Computed values

Zn on InAs(001) by r2SCAN with HSE06 band edges (remark: this method failed a lab check: a barrier's change between two contacts on one III–V crystal; this method failed a lab check: a barrier's change between two nitrides or other such compounds on Si or Ge) => φ_Bn -0.40 eV, φ_Bp 0.65 eV
ferroelectric orthorhombic ZrO₂, interstitial nickel atom (Niᵢ), Δμ at the growth limit of lowest defect ΔH_f by r2SCAN with HSE06 band edges (remark: further charges may be stable) => formation energy at the VBM for charge state +1 -0.15 eV
tetragonal Mn₃FeCo₄ in P4/mmm by DFT (r2SCAN) => a* 2
tetragonal FeCoAlGe in P4mm by r2SCAN + SOC => Co orbital magnetic moment (spin quantization axis along a) 0.020 μB
kesterite Cu₂ZnGeSe₄, structure from r2SCAN relaxation by G0W0 from r2SCAN => computed minimum vertical gap between the valence and conduction bands 0.91 eV [measured: band gap 1.38 eV (powder, diffuse reflectance)]
orthorhombic ZrAuAl₂ in Cmcm by DFT (r2SCAN) => electric field gradient asymmetry η at the zirconium nucleus 0.19, principal EFG component V_zz at the Au site 20.9 ×10²¹ V/m², electric field gradient asymmetry η at the gold nucleus 0.76
rhombohedral CaBiO₃ in R3 by DFT (r2SCAN) => √⟨u_c²⟩ of Ca at 298 K 0.090 Å, √⟨u_⊥c²⟩ of Ca at 298 K 0.080 Å, √⟨u_c²⟩ of Bi at 298 K 0.071 Å, √⟨u_⊥c²⟩ of Bi at 298 K 0.077 Å, √⟨u_c²⟩ of O at 298 K 0.097 Å, √⟨u_⊥c²⟩ of O at 298 K 0.091 Å
AuIrS2 in P2/c, 193Ir Mössbauer spectrum by DFT (r2SCAN) => electric quadrupole splitting at the iridium nucleus 2.16 mm/s, principal EFG component V_zz at the Ir site 13.7 ×10²¹ V/m², electric field gradient asymmetry η at the iridium nucleus 0.33
monoclinic SrNb₂O₆, tungsten at the niobium position (W_Nb), 4e (0.01, 0.53, 0.14), under optimal growth conditions for forming this defect by r2SCAN with HSE06 band edges => formation energy for E_F in the middle of the band gap -1.31 eV
tetragonal Mg₂Au₂In in P4/mbm by DFT (r2SCAN) => principal EFG component V_zz at the Au site -10.2 ×10²¹ V/m², electric field gradient asymmetry η at the gold nucleus 0.82
Ba6Pt2AuN in R3 by DFT (r2SCAN) => ρ × λ (worst axis) 99.1 ×10⁻¹⁶ Ω m², transport spin polarization 7 %
B2 NiAl, neutral aluminum vacancy defect (Vac_Al), Al-rich by DFT (r2SCAN) => E_f (unrelaxed) 2.82 eV
In2IrO6 in P42/mnm by DFT (r2SCAN) => magnitude of the Ir spin magnetic moment with spin-orbit coupling 0.26 μB
hexagonal WMoSe₃S in P6̄m2, hole carriers by r2SCAN + SOC (remark: The undoped crystal's own electrons and holes change the coefficient by 10 μV/K or more up to 10¹⁸ per cm³ at 600 K and up to 10¹⁹ at 900 K, and the second set's often at heavier doping and lower temperature too. Those values, of which some even have their sign reversed, hang on the gap, and on giving electrons and holes the same relaxation time. r2SCAN usually makes a gap too narrow. HSE06 gives these bands a gap of 0.79 eV) => peak thermoelectric power factor per relaxation time at 600 K for a thermopower magnitude of 100 μV/K or more 11 ×10¹⁰ W/(m K² s)
orthorhombic Y₃Si₂ in Immm by DFT (r2SCAN) => electric field gradient asymmetry η at the silicon nucleus 0.32
Bi(0001)/BiOCl(001) interface by r2SCAN+rVV10 => interface spacing 2.91 Å
tetragonal LaNi₁₂ in I4/mmm by r2SCAN + SOC => MAE/V 0.44 MJ/m³, magnetocrystalline anisotropy energy 0.036 meV per magnetic atom, anisotropy field B_a 2.1 T, magnetic hardness parameter κ 1.40, upper limit of the energy product 56 kJ/m³
tetragonal Ti₄NbCo₅ in P4/mmm by r2SCAN + SOC => MAE/V -0.047 MJ/m³, magnetocrystalline anisotropy energy -0.0079 meV per magnetic atom
orthorhombic Sr₆AsP₂ in Pnnm by r2SCAN+rVV10 => computed minimum vertical gap between the valence and conduction bands 0.14 eV
orthorhombic Sm(OH)₂Cl in Pnma, 300 K by DFT (r2SCAN) => frequency at 90% cumulative lattice thermal conductivity for 100 nm grains 302 cm-1
TaB₂(101̄1) [P6/mmm]/YNi₂(111) [Fd3̄m] interface by r2SCAN+rVV10 (remark: the work of separation and contact potential missed their lab checks) => work function difference (TaB₂ minus YNi₂) 0.99 eV
orthorhombic Zr₃NiIr₂InGa₂ in Amm2 by DFT (r2SCAN) => Ir quadrupolar coupling constant C_Q (absolute value) 825 MHz, maximum iridium nuclear quadrupole resonance (NQR) frequency 414 MHz
TiSn3O8 in Immm, Nb on Ti's site, in the growth that favours it most by r2SCAN with HSE06 band edges (remark: further charges may be stable) => formation energy at the VBM for charge state +1 -2.83 eV, formation energy at the VBM for charge state 0 0.22 eV
orthorhombic Pb₂AuUS₅ in Cmc2₁, Au-197 Moessbauer spectrometry by r2SCAN+rVV10 => electric quadrupole splitting at the gold nucleus -2.54 mm/s, principal EFG component V_zz at the Au site -21.9 ×10²¹ V/m², electric field gradient asymmetry η at the gold nucleus 0.77